{"formula": "Ge2SiN4", "sg": "#122", "case": "+2% biaxial strain in the (001) plane", "xc": "DFT-PBEsol", "computed smallest direct gap [eV]": 2.363}
{"formula": "TiWCN", "sg": "P3m1", "case": "-3% uniaxial strain along [0001]", "xc": "DFT-PBE", "computed band gap [eV]": 0.00}
{"formula": "Zr2HfSiO8", "sg": "#8", "xc": "DFT-r2SCAN", "formation energy [eV/atom]": -3.46}
{"formula": "ZrTaTe4", "sg": "#10", "xc": "DFT (LDA)", "density of states within about 0.2 eV of the Fermi level [states/eV per atom]": 0.539}
{"formula": "PbSi5N8", "sg": "Pm", "xc": "DFT-PBEsol", "volume [Å³/atom]": 11.4}
{"formula": "stannous oxide", "case": "freestanding sheet, +1% biaxial strain in its plane", "xc": "PET-OMAD-S (machine-learned potential)", "remark": "doubtful: it relaxed to a cell whose proportions differ from the given one's by over 8%", "lowest optical phonon at the zone centre (negative if imaginary) [cm⁻¹]": 95.51}
{"formula": "InAgSb2", "sg": "#187", "xc": "DFT-r2SCAN", "density [g/cm³]": 7.309, "mean distance to the nearest neighbour [Å]": 2.937, "lattice constant a [Å]": 4.434, "lattice constant c [Å]": 12.44, "mean distance from the Sb site to its 6 nearest neighbours [Å]": 3.003}
{"formula": "Cd2HgSe3", "sg": "P3m1", "xc": "DFT-PBEsol", "shear modulus (Hill average) [GPa]": 14.67, "Young's modulus (Hill average) [GPa]": 40.23, "elastic constant C11 [GPa]": 76.73, "elastic constant C12 [GPa]": 42.38, "elastic constant C13 [GPa]": 37.43, "elastic constant C33 [GPa]": 80.35}
{"formula": "cubic caesium germanium bromide", "sg": "#221", "xc": "DFT (LDA)", "hole mass (harmonic mean over directions) [m_e]": 0.030}
{"formula": "PbWSi2O8", "sg": "#44", "case": "at 5 GPa", "xc": "revPBE", "density of states within about 0.4 eV of the Fermi level [states/eV per atom]": 0.225}
{"formula": "hafnium germanate", "sg": "#47", "case": "at 5 GPa", "xc": "rSCAN", "mean electron effective mass [m_e]": 0.32}
{"formula": "gallium(II) selenide", "case": "freestanding sheet, -1% biaxial strain in its plane", "xc": "HSE06@PBE", "electron affinity [eV]": 3.17}
{"formula": "Zn2CdMn3", "sg": "#65", "xc": "DFT-r2SCAN", "density of states within about 0.2 eV of the Fermi level [states/eV per atom]": 0.430, "spin polarisation near the Fermi level [%]": -28.62, "largest spin moment on one atom [μB]": 3.933}
{"formula": "B2CS", "sg": "#160", "case": "at 3 GPa", "xc": "DFT (LDA)", "mean electron effective mass [m_e]": 0.37}
{"formula": "ordered Sn0.2Si0.8C", "sg": "#156", "case": "+1.6% biaxial strain in the (0001) plane", "xc": "GFN1-xTB (tight binding)", "volume [Å³/atom]": 12.0}
{"formula": "orthorhombic MgGeN2", "sg": "Pna21", "case": "-3% biaxial strain in the (001) plane", "xc": "HSE06@PBE", "computed band gap [eV]": 4.53, "measured": "MgGeN2 (Pna21): band gap = 4.28 eV (film, optical transmittance)"}
{"formula": "ZnSiO3", "sg": "C2/m", "xc": "rigid-ion Morse (force field)", "lowest optical phonon at the zone centre (negative if imaginary) [cm⁻¹]": -204.5}
{"formula": "TiNbAl2", "sg": "Fm-3m", "case": "on the lattice of TiNbRu2", "xc": "DFT-PBEsol", "computed band gap [eV]": 0.00}
{"formula": "3R-tungsten disulphide", "sg": "#160", "case": "at 1.5 GPa", "xc": "MACE-MPA-0+D3(BJ) (machine-learned potential)", "volume [Å³/atom]": 17.1, "measured": "WS2 (R3m) at ambient pressure: volume = 17.74 Å³/atom (diffraction)"}
{"formula": "BiPb2ScO6", "sg": "#225", "xc": "DFT-HSE06", "computed band gap [eV]": 3.25}
{"formula": "BiSbSTe2", "sg": "R3m", "xc": "PET-OMat-S+D3(BJ) (machine-learned potential)", "bulk modulus [GPa]": 39}
{"formula": "Ga3Al3N5As", "sg": "Cm", "xc": "PET-OMAD-S (machine-learned potential)", "bulk modulus [GPa]": 149}
{"formula": "InGa3S4", "sg": "P3m1", "case": "+3% uniaxial strain along [1-100]", "xc": "DFT (LDA)", "volume [Å³/atom]": 21.8}
{"formula": "MoCr2Eu2Si4", "sg": "#14", "xc": "PBE+U", "lattice constant a [Å]": 7.036, "lattice constant b [Å]": 6.860, "lattice constant c [Å]": 6.875, "β of the conventional cell [°]": 109.2}
{"formula": "AlYSc2N4", "sg": "#123", "xc": "PET-OMAD-S (machine-learned potential)", "shear modulus (Hill average) [GPa]": 142.9, "Young's modulus (Hill average) [GPa]": 340.6, "elastic constant C11 [GPa]": 384.0, "elastic constant C12 [GPa]": 62.16, "elastic constant C13 [GPa]": 92.80, "elastic constant C33 [GPa]": 397.7}
{"formula": "zirconium(IV) sulfide", "sg": "#164", "case": "at 3 GPa", "xc": "PBE+D3(BJ)", "elastic constant C13 [GPa]": 23.65, "elastic constant C33 [GPa]": 91.79, "elastic constant C44 [GPa]": 23.85, "Poisson's ratio (Hill average)": 0.237}
{"formula": "Cd6TeS3Se2", "sg": "Cm", "case": "+0.5% biaxial strain in the (001) plane", "xc": "DFT-r2SCAN", "lattice constant a [Å]": 15.96, "lattice constant b [Å]": 4.327, "lattice constant c [Å]": 10.15, "density [g/cm³]": 5.196, "mean distance to the nearest neighbour [Å]": 2.603, "shortest distance from S to its first shell of neighbours [Å]": 2.554}
{"formula": "SnS2", "sg": "Fd-3m", "xc": "LAK", "computed band gap [eV]": 1.70, "measured": "SnS2 (CdI2 type, berndtite, P-3m1): band gap = 2.2 eV"}
{"formula": "ordered Sn0.5Ge0.5Se0.75Te0.25", "sg": "#123", "xc": "DFT (LDA)", "volume [Å³/atom]": 24.6}
{"formula": "Mg2Ca2OF6", "sg": "#59", "case": "+2% biaxial strain in the (001) plane, other dimensions held", "xc": "DFT-PBEsol", "energy relative to the unstrained cell [meV/atom]": 4.670, "mean in-plane stress, positive in tension [GPa]": 3.558}
{"formula": "ordered Ge1.5Si1.5N4", "sg": "#146", "xc": "DFT-PBEsol", "remark": "doubtful", "hole mass (harmonic mean over directions) [m_e]": 1.496}
{"formula": "α-tungstic oxide", "sg": "#129", "xc": "DFT-r2SCAN", "volume [Å³/atom]": 14.0, "measured": "volume = 13.83 Å³/atom (diffraction)"}